compound	space group	case	functional	remark	mean atomic volume [Å3/atom]	lab value
K2AuF	R-3m	-	SevenNet-l3i5 (machine-learned potential)	-	28	-
Ta₂WPtSe₈	P3m1	-	optB88-vdW	-	23	-
Cu₂InScO₄	C2/m	-	DFT-LDA	-	13	-
La₂GaGe₃	C2	-	vdW-DF2	doubtful: it relaxed to a cell whose proportions differ from the given one's by over 8%	27	-
BaSn₂S₃	I4/mmm	-	PET-OMAD-S (machine-learned potential)	-	27	BaSn2S3 (P21/m): volume 26.70 Å³/atom (diffraction)
K₂GaInO₄	P2/m	-	HSE	-	13	-
Sn₂TiTe₆	P3̄m1	-	optB88-vdW	-	32	-
PbHg₂ZnTe₄	P4̄m2	-	PBEsol+D3(BJ)	-	35	-
AgHg2AlSe2S2	Cm	-	MS0	-	25	-
LiCoO2	Pmmn	-	GGA-PBEsol	-	8	LiCoO2 (R-3m): volume 8.06 Å³/atom (diffraction)
RhSn₂	I4/mcm	-	HSE	-	19	volume 19.25 Å³/atom (diffraction)
BaIr₂Ni	R3m	-	r²SCAN+rVV10	-	22	-
Co2NiAl	P4/mmm	-1% uniaxial strain along [110]	mBEEF	-	11	-
RbCdClBr₂	P2₁/m	+1.5% biaxial strain parallel to (001)	r²SCAN	-	33	-
Pt₅In	P6̄2m	-	optB86b-vdW	-	16	-
barium aluminate	C2	-	HSE	-	15	BaAl2O4 (P6322): volume 14.82 Å³/atom (diffraction)
K₂Lu₄TaNbO₁₂	Cm	-	BEEF-vdW	-	14	-
Na₃In₃SeS₅	P31m	2 GPa	PET-OMAD-S (machine-learned potential)	-	21	-
FePtAl₂	P4/mmm	-	GGA-PBEsol	-	13	-
SiGe	Pmm2	-	r²SCAN	-	21	-
NbCuAg	P63/mmc	-	GGA-PBEsol	-	15	-
ScPdAg	Fmm2	-	HSE	-	18	-
SrCuH₃	Cmc2₁	5 GPa	r²SCAN	-	11	-
AgAlTeSe	Pm	-	GGA-PBEsol	-	27	-
AlRh₂Ni	P4/mmm	-	GGA-PBEsol	-	13	-
BeCdZn₂S₄	R3m	-1.5% biaxial strain parallel to (0001)	GGA-PBEsol	-	19	-
L12 Fe3Pt	Pm-3m	-3% biaxial strain in the (111) plane	HSE	-	13	unstrained Fe3Pt (Pm-3m): volume 14.49 Å³/atom (diffraction)
PdInSb	P4/nmm	-	OFR2	-	22	-
ScSb3Se2Te4	Pm	-	HSE06+D3(BJ)	-	28	-
Rh₂PtAl₃	P4/mmm	-	GGA-PBEsol	-	14	-
GaSi5	P-6m2	-	r²SCAN+SOC	-	14	-
Sn₂Si₃Ge₃	Pm	ε_[001] = -1%, uniaxial	GGA-PBEsol	-	24	-